Computed values

Formula & Symmetry & System & measured & Method & Remark & Result \\
\hline
SeTe2 & P1 & - & - & HSE06+D3 & - & lattice parameter along the a axis 4.521 angstrom; b 7.101 angstrom; c lattice constant 7.114 angstrom; theoretical density 5.684 g cm⁻³; nearest-neighbor distance averaged over all atoms 2.617 angstrom; minimum distance from Se to its nearest neighbors 2.579 angstrom \\
Ti2Mo2S5Se3 & P3m1 & +2.25% shear strain between [11-20] and [1-100] & - & rVV10 & - & electronic density of states near the Fermi level (within about 0.4 eV) 0.306 states/eV per atom; E_strained − E_unstrained 1.596 meV atom⁻¹; shear stress 1.151 GPa \\
half-Heusler BiNiY & - & at 4 GPa & BiNiY (F-43m) at ambient pressure: a = 6.412 Å (polycrystal) & PBEsol & - & lattice parameter along the a axis 6.305 angstrom; theoretical density 9.451 g cm⁻³; nearest-neighbor distance averaged over all atoms 2.730 angstrom; minimum distance from Ni to its nearest neighbors 2.730 angstrom; longest Ni bond length in the first coordination shell 2.730 angstrom; ΔV/V0 -3.951 % \\
F6ScTl & R-3 & at 10 GPa & - & HSE06 & - & atomic volume 12.5 Å3/atom \\
AlLiMoOs & F-43m & - & - & PET-MAD-S 1.6 (machine-learned potential) & - & atomic volume 13.8 Å3/atom \\
SiGe2 & P-3m1 & - & - & GFN1-xTB (tight binding) & - & atomic volume 23.5 Å3/atom \\
CuHfZr & I4mm & - & - & MS2 & - & electronic density of states near the Fermi level (within about 0.2 eV) 0.546 states/eV per atom; mean magnitude of the group velocity on the Fermi surface 3.790 10⁵ m/s \\
CaCd2Sb2 & P-3m1 & at 2 GPa & - & HSE06 & - & calculated electronic band gap 0.86 eV \\
cubic sodium antimonide & - & +1% uniaxial strain along [001] & - & PBEsol & - & frequency of the lowest Γ-point optical mode (negative values denote imaginary frequencies) 84.31 cm^-1 \\
GaAl4P2As3 & I-4m2 & +0.75% uniaxial strain along [110] & - & LDA & - & atomic volume 21.4 Å3/atom \\
ordered Sr0.2Ca0.8S & C2/m & - & - & MACE-MPA-0 (machine-learned potential) & without LO-TO splitting & maximum zone-center phonon frequency (no LO-TO splitting) 256 cm^-1 \\
Cu4PdSc & F-43m & - & - & r²SCAN+rVV10 & - & ΔHf -0.36 eV/atom \\